| Formula | Space group | Case | Functional | Remark | Result | measured |
|---|---|---|---|---|---|---|
| SnZnO2 | P4mm | - | hybrid DFT (HSE06) | - | computed band gap Eg 1.79 eV | - |
| WMoS3Se | P3m1 | - | GW (G₀W₀@LDA) | doubtful | computed band gap Eg 1.10 eV | - |
| La3SmCr4O12 | Pm | - | DFT (r2SCAN) | 4f levels left out | computed Eg sampled on the k-grid (possibly larger than the full-zone gap, set to 0 when less than 0.1 eV) 2.33 eV | - |
| RuCo3Si8 | Cmmm | - | DFT (LDA) | doubtful: it includes the strain energy of another functional's geometry | formation energy per atom -0.52 eV/atom | - |
| GeHf2O6 | C222 | +1% biaxial strain parallel to (100) | PW91 | - | average electron effective mass 0.67 m_e | - |
| AlBNAs | R3m | -2.25% biaxial strain parallel to (10-10) | DFT (PBEsol) | without LO-TO splitting | ω_max(Γ) 891 cm-1 | - |
| TiTaRuCo | P4mm | +3% biaxial strain parallel to (110) | DFT (PBE) | - | V/N 15.1 Å³ per atom | - |
| Al2Mo | P-3m1 | - | DFT (PBE) | doubtful: it includes the strain energy of another functional's geometry | formation energy per atom -0.14 eV/atom | - |
| CaCdAsI | Pmm2 | in the CaMgAsI lattice | WC | - | average electron effective mass 0.20 m_e | - |
| CsH2AsO4 | P2_1/m | ε = +1% along [100], all other strain components zero | MACE-MPA-0 (machine-learned potential) | - | energy difference ΔE with respect to the unstrained lattice 0.332 meV atom⁻¹; σ (uniaxial, tension positive) 0.633 GPa | - |
| KCuH3 | I4/mcm | +3% biaxial strain parallel to (001) | DFT (PBE) | - | perpendicular strain ε⊥ along the (001) normal -0.722 % | - |
| Ti2Sn2S7Se | - | sheet, uniaxial ε = +0.8% along the shortest lattice translation | DFT (PBEsol) | - | density of states N(E) averaged over approximately EF ± 0.2 eV 0.156 states/eV per atom; 2D uniaxial stress σ (positive in tension) 0.467 N/m | - |
| half-Heusler HfPtGe | F-43m | - | DFT (PBE) | - | B0 151 GPa | - |
| Ba2TiSnO6 | Pmm2 | uniaxially strained by -0.8% along [001] | PET-OMAD-S (machine-learned potential) | - | energy difference ΔE with respect to the unstrained lattice 0.459 meV atom⁻¹; σ (uniaxial, tension positive) -1.376 GPa | - |
| Pb2ZrTiO6 | Pmm2 | - | HSE03 | - | computed band gap Eg 3.24 eV | - |
| VTaO4 | I-4m2 | NM calculation | DFT (r2SCAN) | - | computed band gap Eg 0.00 eV | - |
| Cu2AuIn | F-43m | - | DFT (PBEsol) | - | density of states N(E) averaged over approximately EF ± 0.2 eV 0.268 states/eV per atom; average band velocity magnitude at EF 12.70 10⁵ m/s | - |
| ScIn2GaN4 | P3m1 | ε_biax = +2.4% in the (0001) plane, all other strains zero | hybrid DFT (HSE06) | - | computed smallest direct gap 1.632 eV | - |
| AgLi7O4 | Cm | - | SevenNet-0 (machine-learned potential) | - | V/N 9.7 Å³ per atom | - |
| cuprite (Cu2O) | - | at 9 GPa | DFT (PBEsol) | - | a-axis lattice constant 4.148 Å; ρ 6.659 g/cm3; mean nearest-neighbour distance 1.796 Å; shortest bond length from Cu to its first coordination sphere 1.796 Å; d_max from Cu to its first coordination shell 1.796 Å; ΔV/V0 -5.840 % | Cu2O (Pn-3m) at ambient pressure: a = 4.27 Å, density 6 g/cm³ (293 to 298 K) |
| Sn5C3Ge2 | P3m1 | - | optB88-vdW | - | formation energy per atom 0.62 eV/atom | - |
| ordered Sc0.5In0.5N | P4/mmm | - | DFT (PBE) | - | G_Hill 111.5 GPa; Young's modulus (Voigt–Reuss–Hill average) 276.5 GPa; stiffness matrix element C11 354.2 GPa; stiffness matrix element C12 66.92 GPa; stiffness matrix element C13 120.1 GPa | - |
| BiSbS3 | R3m | - | PBE+D3 | without LO-TO splitting | ω_max(Γ) 274 cm-1 | - |
| GaSbTe3 | - | sheet | rev-vdW-DF2 | - | ionization energy 4.92 eV | - |
| Hf3Ta3Al6C10 | P-3m1 | - | AM05 | - | density of states N(E) averaged over approximately EF ± 0.4 eV 0.171 states/eV per atom | - |
| ordered W0.75Mo0.25Se2 | P-6m2 | ε_biax = -3% in the (0001) plane, all other strains zero | PBE+D3(BJ) | - | mean nearest-neighbour distance 2.516 Å; shortest bond length from Mo to its first coordination sphere 2.509 Å; d_max from Mo to its first coordination shell 2.509 Å | - |
| PbSnO3 | Pm-3m | in the PbTiO3 lattice | DFT (PBEsol) | - | mean nearest-neighbour distance 2.122 Å; mean distance between the tin site and the 6 closest atoms 1.960 Å | - |
| hexagonal close-packed Os | - | at 6 GPa | CHGNet 0.3.0 (machine-learned potential) | - | V/N 14.1 Å³ per atom | Os (P63/mmc) at ambient pressure: volume 13.99 Å³/atom (diffraction) |
| δ′-Ti2N | - | +0.75% biaxial strain parallel to (001) | DFT (PBE) | - | density of states N(E) averaged over approximately EF ± 0.2 eV 0.462 states/eV per atom; energy difference ΔE with respect to the unstrained lattice 1.893 meV atom⁻¹; average in-plane stress (σxx + σyy)/2 (tensile > 0) 3.169 GPa | - |
| rutile TiO2 | - | - | DFT (PBEsol) | without LO-TO splitting | ω_max(Γ) 797 cm-1 | highest zone-centre phonon 826 cm⁻¹ (rutile, Raman-active B2g mode) |
| MnCoS | F-43m | at 6 GPa | DFT (PBEsol) | - | magnetization M 1.33 μB/atom | - |
| layered perovskite Sr2MoO4 | I4/mmm | - | DFT (r2SCAN) | doubtful: it includes the strain energy of another functional's geometry | formation energy per atom -2.76 eV/atom | - |